Relaxed structures from a DFT study of Sb on C's site in Si2CN4 (Aea2)

They can include metastable forms and reference structures, such as a clean host or a free molecule. Learned potentials proposed many of the starting structures, and made any amorphous part.

A periodic cell (12 C, 48 N and 24 Si atoms), relaxed in DD-RSH-CAM with forces of up to 0.12 eV/Å left:
84
Lattice="10.9346 0 0 5.4673 -6.963 -7.2743 5.4673 6.963 -7.2743" pbc="T T T"
C 10.94 -0.011 -14.342
C 16.402 -0.001 -14.337
N 13.857 -1.174 -11.888
N 19.326 -1.178 -11.894
C 13.668 0.003 -11.905
C 19.137 -0.001 -11.916
N 13.478 1.179 -11.88
N 18.949 1.176 -11.898
Si 7.666 -4.142 -9.681
Si 13.133 -4.146 -9.682
Si 10.401 -2.814 -9.68
Si 15.864 -2.815 -9.68
Si 11.467 2.821 -9.683
Si 16.941 2.814 -9.681
Si 8.736 4.15 -9.681
Si 14.206 4.145 -9.679
N 10.721 -1.169 -9.47
N 16.17 -1.17 -9.46
C 10.934 0.004 -9.487
C 16.408 -0.002 -9.481
N 11.146 1.177 -9.463
N 16.647 1.166 -9.459
N 11.634 -3.751 -8.921
N 17.098 -3.754 -8.923
N 8.897 -3.202 -8.923
N 14.365 -3.213 -8.92
N 7.503 3.217 -8.923
N 12.97 3.209 -8.926
N 15.704 3.747 -8.921
N 10.237 3.76 -8.923
Si 5.995 -4.154 -7.259
Si 11.459 -4.145 -7.257
Si 8.723 -2.819 -7.255
Si 14.194 -2.82 -7.255
Si 7.68 2.816 -7.26
Si 13.14 2.817 -7.26
Si 10.408 4.144 -7.255
Si 15.878 4.135 -7.256
N 5.654 -5.796 -7.051
C 8.208 -0.002 -7.066
C 13.667 -0.002 -7.066
N 8.055 1.18 -7.069
N 13.479 1.175 -7.055
N 11.121 -5.787 -7.046
N 8.361 -1.185 -7.022
N 13.855 -1.179 -7.037
N 10.748 5.785 -7.039
N 16.226 5.774 -7.045
N 7.499 -3.771 -6.499
N 12.963 -3.761 -6.5
N 10.229 -3.202 -6.498
N 15.698 -3.211 -6.501
N 6.172 3.188 -6.5
N 11.639 3.201 -6.497
N 8.904 3.762 -6.496
N 14.373 3.754 -6.498
Si 7.671 -4.143 -4.83
Si 13.139 -4.147 -4.834
Si 4.934 -2.819 -4.837
Si 10.407 -2.817 -4.832
Si 6 2.813 -4.83
Si 11.464 2.818 -4.83
Si 8.733 4.149 -4.83
Si 14.2 4.144 -4.834
N 5.266 -1.176 -4.635
N 10.756 -1.177 -4.625
C 5.47 -0.002 -4.637
C 10.938 0.001 -4.636
N 5.675 1.172 -4.598
N 11.12 1.179 -4.605
N 6.167 -3.755 -4.075
N 11.636 -3.764 -4.074
N 3.434 -3.204 -4.072
N 8.902 -3.197 -4.074
N 7.501 3.206 -4.073
N 12.969 3.204 -4.074
N 4.767 3.757 -4.073
N 10.235 3.764 -4.073
N 2.949 -1.168 -2.199
N 8.424 -1.173 -2.178
C 2.739 0.005 -2.214
C 8.204 -0.002 -2.209
N 2.529 1.178 -2.188
N 7.985 1.17 -2.2

A periodic cell (11 C, 48 N, 1 Sb and 24 Si atoms, charge +1), relaxed in HSE06 with forces of up to 0.22 eV/Å left:
84
Lattice="10.9346 0 0 5.4673 -6.963 -7.2743 5.4673 6.963 -7.2743" pbc="T T T"
C 16.395 0.003 -14.322
N 19.305 -1.186 -11.927
C 13.682 0.041 -11.864
C 19.144 0.001 -11.913
N 18.98 1.188 -11.856
N 13.831 -1.148 -11.848
N 13.543 1.234 -11.829
Si 7.689 -4.102 -9.704
Si 13.101 -4.106 -9.693
Si 10.4 -2.783 -9.695
Si 15.848 -2.814 -9.706
Si 11.457 2.844 -9.69
Si 16.956 2.773 -9.698
Si 8.734 4.152 -9.691
Si 14.233 4.162 -9.66
N 10.757 -1.154 -9.456
C 10.96 0.027 -9.469
N 16.151 -1.189 -9.415
C 16.422 -0.025 -9.444
N 16.695 1.14 -9.419
N 11.169 1.206 -9.427
N 17.107 -3.737 -8.96
N 11.611 -3.752 -8.927
N 14.362 -3.239 -8.929
N 8.89 -3.148 -8.937
N 7.498 3.228 -8.928
N 12.951 3.292 -8.931
N 15.707 3.674 -8.923
N 10.229 3.783 -8.932
N 16.287 -5.649 -7.406
Si 5.963 -4.052 -7.28
Si 11.452 -4.14 -7.255
Si 8.723 -2.818 -7.257
Si 14.177 -2.815 -7.263
Si 7.701 2.78 -7.27
Si 13.082 2.807 -7.278
Si 10.382 4.155 -7.258
Si 15.855 3.921 -7.219
N 13.753 -1.2 -7.065
C 8.262 -0.011 -7.055
C 13.599 -0.013 -7.116
N 8.206 1.185 -7.091
N 13.436 1.173 -7.125
N 11.096 -5.774 -7.038
N 8.33 -1.204 -6.967
N 10.765 5.779 -7.017
N 5.402 5.538 -6.828
N 7.488 -3.784 -6.517
N 12.97 -3.788 -6.512
N 10.226 -3.194 -6.499
N 15.702 -3.102 -6.501
N 6.163 2.989 -6.503
N 11.59 3.177 -6.51
N 14.331 3.692 -6.498
N 8.858 3.813 -6.517
Si 13.129 -4.153 -4.84
Si 7.66 -4.116 -4.832
Si 4.919 -2.796 -4.823
Si 10.399 -2.81 -4.836
Si 5.998 2.786 -4.799
Si 11.449 2.836 -4.834
Si 14.197 4.142 -4.847
Si 8.713 4.185 -4.846
N 10.813 -1.182 -4.612
C 10.954 0.009 -4.633
N 11.095 1.198 -4.555
N 5.29 -1.183 -4.509
C 5.473 -0.002 -4.506
N 5.661 1.179 -4.425
N 6.139 -3.775 -4.092
N 11.609 -3.793 -4.088
N 3.403 -3.172 -4.087
N 8.861 -3.099 -4.075
N 7.506 3.21 -4.083
N 12.966 3.2 -4.093
N 4.772 3.779 -4.09
N 10.221 3.796 -4.099
N 2.969 -1.148 -2.167
C 2.852 0.046 -2.227
N 2.622 1.223 -2.185
N 7.914 1.152 -2.222
C 8.255 0.027 -2.131
N 8.775 -1.082 -1.944
Sb 11.035 -0.303 -1.185

A periodic cell (11 C, 48 N, 1 Sb and 24 Si atoms, charge +1), relaxed in DD-RSH-CAM with forces of up to 0.30 eV/Å left:
84
Lattice="10.9346 0 0 5.4673 -6.963 -7.2743 5.4673 6.963 -7.2743" pbc="T T T"
C 16.399 0.003 -14.369
N 19.333 -1.199 -11.963
N 13.88 -1.133 -11.901
C 13.698 0.044 -11.91
C 19.133 -0.022 -11.948
N 13.528 1.227 -11.879
N 18.93 1.152 -11.912
Si 7.646 -4.137 -9.689
Si 13.12 -4.052 -9.691
Si 10.4 -2.797 -9.703
Si 15.85 -2.779 -9.717
Si 11.47 2.846 -9.693
Si 16.981 2.773 -9.706
Si 8.727 4.133 -9.682
Si 14.28 4.154 -9.647
N 10.692 -1.142 -9.496
N 16.072 -1.139 -9.488
C 10.952 0.024 -9.499
C 16.399 0 -9.504
N 16.721 1.141 -9.478
N 11.216 1.188 -9.466
N 11.641 -3.718 -8.921
N 17.126 -3.62 -8.945
N 8.923 -3.265 -8.936
N 14.375 -3.213 -8.916
N 7.511 3.199 -8.908
N 12.954 3.351 -8.924
N 15.719 3.629 -8.908
N 10.226 3.76 -8.929
Si 11.474 -4.145 -7.259
Si 5.924 -3.985 -7.294
Si 8.728 -2.87 -7.271
Si 14.169 -2.771 -7.254
Si 7.72 2.725 -7.258
Si 13.112 2.842 -7.276
Si 10.379 4.155 -7.265
N 15.987 -5.45 -7.21
C 13.574 0.019 -7.156
N 13.418 1.197 -7.173
Si 15.945 3.855 -7.214
N 11.175 -5.794 -7.097
N 8.393 -1.238 -7.062
N 13.715 -1.162 -7.11
C 8.312 -0.052 -7.117
N 8.251 1.136 -7.132
N 10.7 5.799 -7.068
N 5.668 5.376 -6.859
N 7.464 -3.782 -6.517
N 12.976 -3.76 -6.503
N 10.222 -3.244 -6.488
N 15.698 -3.006 -6.485
N 6.18 2.846 -6.481
N 11.626 3.237 -6.505
N 14.394 3.672 -6.496
N 8.876 3.763 -6.506
Si 8.728 4.186 -4.855
Si 13.138 -4.166 -4.844
Si 7.66 -4.113 -4.833
Si 4.919 -2.779 -4.798
Si 10.411 -2.805 -4.838
Si 6.018 2.742 -4.781
Si 11.463 2.835 -4.844
Si 14.218 4.118 -4.848
C 10.949 0.012 -4.668
N 10.789 -1.17 -4.634
N 11.103 1.193 -4.627
N 5.258 -1.175 -4.438
C 5.476 -0.008 -4.423
N 5.702 1.157 -4.323
N 6.155 -3.752 -4.088
N 11.632 -3.767 -4.086
N 3.418 -3.215 -4.072
N 8.879 -3.101 -4.059
N 7.513 3.235 -4.076
N 12.981 3.177 -4.087
N 4.789 3.752 -4.094
N 10.231 3.782 -4.099
N 7.951 1.172 -2.261
N 2.938 -1.161 -2.218
C 2.649 -0.01 -2.201
C 8.362 0.092 -2.156
N 2.277 1.133 -2.111
N 8.961 -0.988 -1.912
Sb 10.708 -0.164 -0.64

A periodic cell (11 C, 48 N, 1 Sb and 24 Si atoms, charge +1), relaxed in DD-RSH-CAM with forces of up to 0.12 eV/Å left:
84
Lattice="10.9346 0 0 5.4673 -6.963 -7.2743 5.4673 6.963 -7.2743" pbc="T T T"
C 16.394 0.004 -14.341
N 19.331 -1.181 -11.955
N 13.848 -1.141 -11.886
C 13.674 0.038 -11.895
C 19.142 -0.005 -11.938
N 13.508 1.22 -11.864
N 18.949 1.171 -11.888
Si 7.688 -4.101 -9.688
Si 13.11 -4.101 -9.677
Si 10.402 -2.786 -9.685
Si 15.85 -2.802 -9.699
Si 11.459 2.841 -9.682
Si 16.962 2.777 -9.688
Si 8.738 4.152 -9.682
Si 14.233 4.155 -9.643
N 10.726 -1.144 -9.48
C 10.956 0.026 -9.489
C 16.419 -0.016 -9.471
N 11.192 1.194 -9.455
N 16.119 -1.166 -9.45
N 16.719 1.136 -9.446
N 11.625 -3.736 -8.911
N 17.119 -3.696 -8.941
N 8.908 -3.178 -8.915
N 14.374 -3.244 -8.911
N 7.492 3.249 -8.908
N 12.943 3.303 -8.909
N 15.7 3.654 -8.905
N 10.224 3.764 -8.915
N 16.316 -5.644 -7.419
Si 5.966 -4.036 -7.271
Si 7.704 2.779 -7.26
Si 13.084 2.801 -7.262
Si 11.454 -4.141 -7.245
Si 8.725 -2.82 -7.246
Si 14.173 -2.815 -7.25
Si 15.852 3.906 -7.205
Si 10.383 4.155 -7.249
N 11.126 -5.784 -7.063
N 13.776 -1.192 -7.075
C 8.265 -0.012 -7.076
C 13.594 -0.017 -7.123
N 8.178 1.175 -7.113
N 13.406 1.159 -7.136
N 8.362 -1.197 -6.996
N 10.733 5.792 -7.04
N 5.327 5.54 -6.84
N 7.48 -3.758 -6.493
N 12.961 -3.772 -6.491
N 10.217 -3.217 -6.479
N 15.689 -3.122 -6.482
N 6.179 3.012 -6.482
N 11.602 3.201 -6.493
N 14.341 3.656 -6.474
N 8.872 3.789 -6.497
Si 13.131 -4.156 -4.827
Si 7.661 -4.114 -4.817
Si 4.92 -2.794 -4.812
Si 10.402 -2.806 -4.826
Si 6.003 2.782 -4.786
Si 11.452 2.837 -4.824
Si 14.2 4.137 -4.833
Si 8.714 4.182 -4.834
N 10.779 -1.167 -4.631
C 10.949 0.013 -4.647
N 11.117 1.192 -4.578
N 5.262 -1.171 -4.54
C 5.474 -0.002 -4.526
N 5.692 1.166 -4.448
N 11.622 -3.767 -4.068
N 6.151 -3.75 -4.074
N 3.418 -3.198 -4.069
N 8.878 -3.122 -4.051
N 7.502 3.222 -4.062
N 12.959 3.218 -4.072
N 4.767 3.755 -4.072
N 10.216 3.781 -4.083
N 2.997 -1.139 -2.197
C 2.837 0.043 -2.242
N 7.92 1.146 -2.23
N 2.577 1.208 -2.199
C 8.27 0.034 -2.137
N 8.801 -1.069 -1.951
Sb 11.01 -0.303 -1.19
